First-principles data

crystal  symmetry  case  method  remark  result  measured
Li$_{2}$MgSiS$_{4}$  I$\bar{4}$2m, tetragonal  -  N12  -  formation enthalpy -1.1 eV atom⁻¹  -
AgCo$_{2}$S$_{4}$  Fd$\bar{3}$m, cubic  at 7.5 GPa  HSE06  -  density of states N(E) averaged over approximately E$_{F}$ ± 0.4 eV 0.295 states/eV per atom  -
BiTiSrNaO$_{6}$  F$\bar{4}$3m, cubic  same cell size and shape as NaSrZrBiO$_{6}$  HSE06  -  calculated lowest direct band-gap energy E$_{dir}$ 1.673 eV  -
Zr$_{2}$GeP$_{3}$  P$\bar{4}$m2, tetragonal  same cell size and shape as Zr$_{2}$GeAs$_{3}$  HSE06  -  calculated E$_{g}$ 0.0 eV  -
Ge$_{2}$SeS$_{3}$  Pmc2$_{1}$, orthorhombic  -  LAK  doubtful: it includes the strain energy of another functional's geometry  formation enthalpy 0.1 eV atom⁻¹  -
thortveitite-type scandium digermanate  C2/m, monoclinic  -  HSEsol  -  calculated E$_{g}$ 6.2 eV  -
NiPd$_{2}$Fe$_{8}$Mn  Pmm2, orthorhombic  [001] axis strained uniaxially by +1.2%  PBEsol  doubtful  maximum distance from Pd to its first-shell neighbors 2.630 angstrom; strain averaged over the two transverse directions -0.393 %  -
CsRbO$_{6}$  Cmmm, orthorhombic  -  MACE-MPA-0 (machine-learned potential)  doubtful: it relaxed to a cell whose proportions differ from the given one's by over 8%; without LO-TO splitting  highest-frequency Γ mode without LO–TO splitting 1245 cm^-1  -
Rh$_{3}$Nb  P6$_{3}$/mmc, hexagonal  -  WC  doubtful: it includes the strain energy of another functional's geometry  formation enthalpy -0.5 eV atom⁻¹  -
TiSc$_{2}$Mg$_{2}$  I4/mmm, tetragonal  sheared by +1.5% between the [001] and [110] axes  TPSS  -  density of states N(E) averaged over approximately E$_{F}$ ± 0.2 eV 0.834 states/eV per atom  -
In$_{4}$YLa$_{3}$  P4/mmm, tetragonal  -  MACE-MPA-0 (machine-learned potential)  -  volume 30 Å^3/atom  -
Ba$_{4}$N$_{2}$BrI  R$\bar{3}$m, rhombohedral  -  r2SCAN  doubtful: two programs disagree under PBEsol  formation enthalpy -1.4 eV atom⁻¹  -
Zr2PtS6  C2/m  at 6 GPa  rVV10  -  harmonic average of the effective mass of holes over crystal directions 0.432 m_0  -
tin(IV) oxide (SnO$_{2}$)  I4/m, tetragonal  sheared by +2.25% between the [100] and [001] axes  r2SCAN  -  calculated E$_{g}$ 2.6 eV  unstrained SnO2 (P42/mnm): optical gap 3.63 eV (powder, diffuse reflectance)
B3 beryllium telluride  -  under biaxial strain of +1.6% in the (111) plane  CHGNet 0.3.0+D3(BJ) (machine-learned potential)  -  volume 22 Å^3/atom  -
NaBaTiBiO6  F-43m  -  rMS-RPBEl  -  effective mass of electrons 0.33 m_0  -
AlCu$_{2}$  Immm, orthorhombic  -  HSE06  -  density of states N(E) averaged over approximately E$_{F}$ ± 0.2 eV 0.176 states/eV per atom; ⟨v$_{F}$⟩ 13.53 10⁵ m/s  -
Co$_{3}$Fe$_{4}$Mn  Pmm2, orthorhombic  -  PBEsol  doubtful  formation enthalpy 0.0 eV atom⁻¹  -
NiCrHf$_{2}$  P4/mmm, tetragonal  same cell size and shape as Hf$_{2}$CrPt  r2SCAN  -  ⟨d$_{NN}$⟩ 2.812 angstrom; mean distance between the nickel site and the 14 closest atoms 2.998 angstrom  -
NiPt$_{2}$CoW$_{2}$  P4mm, tetragonal  -  MACE-MPA-0 (machine-learned potential)  without LO-TO splitting  highest-frequency Γ mode without LO–TO splitting 227 cm^-1  -
HfSn2TiS8  C2/m  -  r2SCAN  -  density ρ 4.388 g/cc; ⟨d$_{NN}$⟩ 2.498 angstrom; a 12.48 angstrom; lattice parameter b 7.337 angstrom; lattice parameter c 7.140 angstrom; conventional-cell β 123.5 deg  -
InBAl$_{2}$N$_{4}$  P3m1, trigonal  -  GW (G0W0@HSE06)  -  calculated lowest direct band-gap energy E$_{dir}$ 2.643 eV  -
Nb2W2CN2  P1  -  r2SCAN  -  volume 12 Å^3/atom  -
TaTiCr$_{2}$N$_{4}$  Cm, monoclinic  -  PBEsol  doubtful: the cells may differ in a second way, such as a distortion that only some of them made, so their differences needn't come from the stated change  maximum local spin moment 2.080 Bohr magnetons  -
CoPd$_{6}$  C2/m, monoclinic  -  EAM (force field)  -  modulus of rigidity (Hill average) 56.26 GPa; Hill-averaged Young's modulus 154.5 GPa; Poisson's ratio (Voigt–Reuss–Hill average) 0.373; longitudinal acoustic velocity (polycrystalline average) 4.893 km/s; transverse acoustic velocity v$_{T}$ in polycrystalline form 2.204 km/s; Debye temperature (elastic) 305.0 K  -
Au4AlGa  Pmc21  -  HSE06  -  calculated E$_{g}$ 0.0 eV  -
Pb2ScBiO6  Fm-3m  on the lattice of Pb2ScNbO6  LDA  -  calculated E$_{g}$ 2.5 eV  -
HfNbO4  I-4m2  -  SevenNet-0 (machine-learned potential)  -  elastic tensor component C$_{44}$ 15.46 GPa; Poisson's ratio (Voigt–Reuss–Hill average) 0.418; longitudinal acoustic velocity (polycrystalline average) 5.322 km/s; transverse acoustic velocity v$_{T}$ in polycrystalline form 1.997 km/s; Debye temperature (elastic) 281.3 K  -
Pd$_{2}$TiZr$_{2}$Si$_{3}$  Cmc2$_{1}$, orthorhombic  -  AM05  -  density of states N(E) averaged over approximately E$_{F}$ ± 0.4 eV 0.513 states/eV per atom  -
VGeO$_{4}$  I4$_{1}$md, tetragonal  -  HSE06  -  maximum local spin moment 0.876 Bohr magnetons  -
Al$_{2}$InTlPo$_{4}$  P4/nbm, tetragonal  -  PBEsol  -  calculated E$_{g}$ 0.0 eV  -
TiNbCo4  P4122  -  PBEsol  -  net magnetic moment μ 0.2 Bohr magnetons per atom  -